Q: What does DFT-PBE give for cubic nickel germanide (space group Pm-3m, No. 221)?
A: The elastic constant C44 is 9.44 GPa.

Q: What does PET-OMat-S (machine-learned potential) give for rhombohedral Ta3CrVC5 (space group R3m, No. 160)?
A: The elastic constant C44 is 189.8 GPa.

Task: estimate the DFT (LDA) result for NaCuS (space group P4/nmm) (on the lattice of NaCuSe).
Answer: elastic constant C44 25.39 GPa, Poisson's ratio (Hill average) 0.208, longitudinal speed of sound in a polycrystal 3.643 km/s, transverse speed of sound in a polycrystal 2.212 km/s and elastic Debye temperature 279.8 K

Q: What does SevenNet-0 (machine-learned potential) give for tetragonal CSi7 (space group P-4m2, No. 115)?
A: The elastic constant C44 is 56.07 GPa, the Poisson's ratio (Hill average) is 0.316, the Vickers hardness (empirical estimate) is 6.269 GPa, the longitudinal speed of sound in a polycrystal is 7.844 km/s, the transverse speed of sound in a polycrystal is 4.065 km/s and the elastic Debye temperature is 524.5 K.

Q: What does Stillinger-Weber (force field) give for wurtzite ZnS (space group P63mc)?
A: The elastic constant C44 is 20.40 GPa, the Poisson's ratio (Hill average) is 0.372, the longitudinal speed of sound in a polycrystal is 5.163 km/s, the transverse speed of sound in a polycrystal is 2.330 km/s and the elastic Debye temperature is 289.4 K.
As measured, it has a C44 of 28.6 GPa and a Poisson's ratio of 0.31 (single crystal). As measured, ZnS (F-43m) has a transverse speed of sound of 2.776 km/s (295 K, Voigt-Reuss-Hill average of measured elastic constants). As measured, ZnS (sphalerite, F-43m) has a longitudinal speed of sound of 5.38 km/s (isotropic polycrystalline average). As measured, ZnS (β (cubic), F-43m) has a Debye temperature of 340 K (single crystal).

Task: estimate the EAM (force field) result for tetragonal Fe2CoNi (space group P4/mmm, No. 123) (remark: doubtful: it relaxed to a cell whose proportions differ from the given one's by over 8%).
Answer: elastic constant C44 115.7 GPa and Poisson's ratio (Hill average) 0.343

Task: estimate the PET-OMat-S (machine-learned potential) result for hexagonal HfCrN2 (space group P-6, No. 174) (remark: not the ground state).
Answer: elastic constant C44 105.1 GPa, Poisson's ratio (Hill average) 0.300, longitudinal speed of sound in a polycrystal 6.050 km/s, transverse speed of sound in a polycrystal 3.233 km/s and elastic Debye temperature 487.8 K

Q: What does SevenNet-l3i5 (machine-learned potential) give for hexagonal MnTiN2 (space group P6_3/mmc, No. 194) (remark: not the ground state)?
A: The elastic constant C44 is 63.90 GPa.

Q: What does PET-OMat-S (machine-learned potential) give for rhombohedral Ti2Fe4GeC (space group R-3m, No. 166)?
A: The elastic constant C44 is 71.62 GPa.

Task: estimate the DFT-PBEsol result for cubic gold (space group Fm-3m, No. 225).
Answer: elastic constant C44 36.58 GPa, Poisson's ratio (Hill average) 0.433, longitudinal speed of sound in a polycrystal 3.297 km/s, transverse speed of sound in a polycrystal 1.132 km/s and elastic Debye temperature 149.1 K
In experiments on it, the C44 is 42.3 GPa (single crystal, 298 K), the Poisson's ratio is 0.42 (hard drawn), the longitudinal speed of sound is 3.24 km/s (polycrystal, 295 K), the transverse speed of sound is 1.19 km/s (polycrystal) and the Debye temperature is 165 K (compiled low-temperature limit).

Task: estimate the DFT-PBEsol result for cubic PtInSn (space group F-43m, No. 216).
Answer: elastic constant C44 33.28 GPa, Poisson's ratio (Hill average) 0.359, longitudinal speed of sound in a polycrystal 3.731 km/s, transverse speed of sound in a polycrystal 1.751 km/s and elastic Debye temperature 209.8 K

Q: What does PET-OMAD-S (machine-learned potential) give for hexagonal InSn2N (space group P6_3/mmc, No. 194)?
A: The elastic constant C44 is 10.11 GPa, the Poisson's ratio (Hill average) is 0.366, the longitudinal speed of sound in a polycrystal is 3.276 km/s, the transverse speed of sound in a polycrystal is 1.507 km/s and the elastic Debye temperature is 185.4 K.

Task: estimate the MACE-MPA-0 (machine-learned potential) result for rhombohedral Pb4Sn3Se7 (space group R-3m, No. 166).
Answer: elastic constant C44 32.46 GPa, Poisson's ratio (Hill average) 0.299, longitudinal speed of sound in a polycrystal 3.205 km/s, transverse speed of sound in a polycrystal 1.716 km/s and elastic Debye temperature 185.5 K

Q: What does SevenNet-0 (machine-learned potential) give for trigonal Mg4GeSiO8 (space group P3m1, No. 156)?
A: The elastic constant C44 is 61.98 GPa, the Poisson's ratio (Hill average) is 0.278, the longitudinal speed of sound in a polycrystal is 7.192 km/s, the transverse speed of sound in a polycrystal is 3.989 km/s and the elastic Debye temperature is 593.2 K.

Q: What does PET-OMat-S (machine-learned potential) give for trigonal TiTaNbN3 (space group P3m1, No. 156)?
A: The elastic constant C44 is 159.3 GPa, the Poisson's ratio (Hill average) is 0.334, the longitudinal speed of sound in a polycrystal is 6.639 km/s, the transverse speed of sound in a polycrystal is 3.317 km/s and the elastic Debye temperature is 506.0 K.
When TiTaNbN3 (alloy, Fm-3m) is measured, the Debye temperature is 673 K (calorimetric, T^3 term of low-temperature heat capacity).

Q: What does SevenNet-l3i5+D3(BJ) (machine-learned potential) give for rhombohedral MgZn5O6 (space group R3, No. 146)?
A: The elastic constant C44 is 36.21 GPa, the Poisson's ratio (Hill average) is 0.370, the longitudinal speed of sound in a polycrystal is 5.997 km/s, the transverse speed of sound in a polycrystal is 2.721 km/s and the elastic Debye temperature is 397.7 K.